Computed values

Ba4In (I4/m) was studied in PET-OMAD-S (machine-learned potential), where its bulk modulus equals 10 GPa.
Within MACE-MPA-0 (machine-learned potential), Ti2TaAl (P4/mmm) (remark: without LO-TO splitting) is found to have a highest-frequency Γ mode without LO–TO splitting of 262 cm⁻¹.
Within DFT-HSE06, Sr2CuO2I (R-3m) (-2.4% biaxial strain in the (0001) plane) is found to have a lattice strain perpendicular to the (0001) planes of 1.675 %.
Within DFT-r2SCAN, Cs2SnCl2At2 (I4/mmm) (P = 0.5 GPa) is found to have a theoretical lowest direct bandgap of 1.677 eV.
CuAlSe2 (Pmn21) was studied in DFT-r2SCAN, where its total-energy difference E − E(ordered I-42d) equals 85.57 meV per atom.
Ge2H12B2N2 (P21/c) was studied in rVV10, where its effective mass of electrons equals 0.81 m0.
BaFe4O7 (P63/m) (+1.5% uniaxial deformation along [1-100]) was studied in rigid-ion Morse (force field) (remark: not the ground state), where its volume per atom equals 13.0 Å³ per atom. In the lab, unstrained BaFe4O7 (P63/m) shows a volume of 13.27 Å³/atom (diffraction).
LaN2 (Fm-3m) was studied in DFT-HSE06, where its volume per atom equals 16.3 Å³ per atom.
C6Br3Cl3 (C2/c) was studied in r2SCAN+D3(BJ), where its volume per atom equals 20.5 Å³ per atom.
Within DFT-PBEsol, RbCrTeO6 (P312) is found to have an a of 5.122 Å, a lattice parameter c of 6.231 Å, a mass density of 4.235 g cm⁻³, an average nearest-neighbor distance of 1.986 Å, a smallest first-neighbour distance of tellurium of 1.951 Å and a longest Te bond length in the first coordination shell of 1.951 Å.
InAl5P6 (C222) (-2.25% biaxial strain parallel to (001), zero out-of-plane strain) was studied in HSE06@PBE, where its theoretical lowest direct bandgap equals 2.317 eV.
Within DFT-HSE06, Zr3In2Ga (P4/mmm) is found to have a theoretical energy gap of 0.00 eV.